## indium mononitride (InN) in P-6m2, hexagonal
DFT (LDA) results
average volume per atom: 12.7 Å^3/atom
experiment: InN (P63mc): volume = 15.39 Å³/atom (diffraction)

## Al3As2Sb in P3m1, trigonal
PBE+D3(BJ) results
average volume per atom: 24.7 Å^3/atom

## carborundum (SiC) in Cm, monoclinic, uniaxial strain ε = +1.6% along [010]
Tersoff (force field) results
remark: doubtful: it relaxed to a cell whose proportions differ from the given one's by over 8%
average volume per atom: 11.4 Å^3/atom
experiment: unstrained SiC (27-layer polytype, R3m): volume = 10.34 Å³/atom (diffraction)

## galena (lead sulphide), uniaxial strain ε = +1.2% along [001]
DFT-PBEsol results
average volume per atom: 26.0 Å^3/atom
experiment: unstrained PbS (Fm-3m): volume = 25.91 Å³/atom (150 K, diffraction)

## Mo3ReS5Se3 in P3m1, trigonal, biaxially strained by +1.6% in the (0001) plane
PBE+D3(BJ) results
average volume per atom: 18.7 Å^3/atom

## Fe3SnSi in R3m, rhombohedral
PET-OMat-S (machine-learned potential) results
average volume per atom: 14.4 Å^3/atom

## Ruddlesden-Popper Ba2ZrS4
WC results
average volume per atom: 27.2 Å^3/atom

## Na2BiNbO6 in R-3, at 2 GPa
DFT-PBE results
average volume per atom: 12.7 Å^3/atom

## hafnium zirconate (HfZrO4) in P4/mmm, tetragonal
DFT-PBE results
average volume per atom: 11.0 Å^3/atom

## WAg in Pm-3m, cubic, pressure: 4 GPa
DFT-PBE results
average volume per atom: 16.3 Å^3/atom

## GdGa2AlO6 in Cm, monoclinic, pressure: 3 GPa
DFT-PBE results
average volume per atom: 12.4 Å^3/atom

## Li4Mg2PbSn in R-3m, rhombohedral, uniaxial strain ε = -1.5% along [0001]
DFT-r2SCAN results
average volume per atom: 18.7 Å^3/atom

## SrAl2TiO6 in R32, rhombohedral, pressure: 3 GPa
MACE-MPA-0 (machine-learned potential) results
average volume per atom: 10.2 Å^3/atom

## strontium lanthanum gallate (SrLaGaO4) in I4mm, tetragonal, biaxially strained by +0.5% in the (110) plane
PET-OMat-S (machine-learned potential) results
average volume per atom: 13.8 Å^3/atom

## ZrScInC in P-6m2, hexagonal, biaxially strained by -3% in the (10-10) plane
PET-MAD-S 1.6 (machine-learned potential) results
average volume per atom: 17.6 Å^3/atom

## Ge2SbScTe5 in P3m1, trigonal, uniaxial strain ε = +1% along [1-100]
rev-vdW-DF2 results
average volume per atom: 29.3 Å^3/atom

## Sr2TiSnO6 in Fm-3m, cubic, uniaxial strain ε = +2% along [110]
PET-OMat-S (machine-learned potential) results
average volume per atom: 13.2 Å^3/atom

## ZrTi3O8 in P-4m2, tetragonal, uniaxial strain ε = -0.75% along [110]
DFT-PBEsol results
average volume per atom: 12.0 Å^3/atom

## W3Ti2Si4 in C2/m, monoclinic
MACE-MPA-0 (machine-learned potential) results
average volume per atom: 14.5 Å^3/atom

## W3Mo5N8 in P-6m2, at 10 GPa
MACE-MPA-0 (machine-learned potential) results
average volume per atom: 9.7 Å^3/atom

## Nb3Mo3PtAl in Pmm2
DFT (LDA) results
average volume per atom: 15.7 Å^3/atom

## In3AlN4 in Pm, -0.75% uniaxial strain along [010]
DFT-PBE results
average volume per atom: 14.4 Å^3/atom

## MgZnO2 in P3m1, -1.5% biaxial strain in the (0001) plane
DFT-PBE results
average volume per atom: 12.1 Å^3/atom

## hexagonal La2O3 in P-3m1, -1.6% biaxial strain in the (0001) plane
PET-OMAD-S (machine-learned potential) results
remark: doubtful: it relaxed to a cell whose proportions differ from the given one's by over 8%
average volume per atom: 15.7 Å^3/atom
experiment: unstrained La2O3 (Ia-3): volume = 18.62 Å³/atom (diffraction)

## NiB in Cmcm, -0.75% uniaxial strain along [001]
DFT (LDA) results
average volume per atom: 7.6 Å^3/atom
experiment: unstrained NiB (Cmcm): volume = 8.02 Å³/atom (diffraction)

## CoPtNi in Imm2, +1% biaxial strain in the (001) plane
DFT-PBE results
average volume per atom: 12.8 Å^3/atom

## BaZrGe2 in Pmn21, orthorhombic
MACE-MPA-0 (machine-learned potential) results
average volume per atom: 24.8 Å^3/atom

## AgSn in Pmmn, orthorhombic
DFT-PBE results
average volume per atom: 22.5 Å^3/atom

## IrCoNiAl in F-43m, cubic
RPBE results
average volume per atom: 12.8 Å^3/atom

## Sb in Pm-3m, at 0.5 GPa
PET-MAD-S 1.6 (machine-learned potential) results
average volume per atom: 29.0 Å^3/atom
experiment: Sb (Pm-3m) at ambient pressure: volume = 31.55 Å³/atom (diffraction)

## SrCo3Mn4O12 in Im-3, cubic
PBE+U results
average volume per atom: 10.4 Å^3/atom

## Sc2PCl in Fmmm, at 6 GPa
DFT-r2SCAN results
average volume per atom: 18.6 Å^3/atom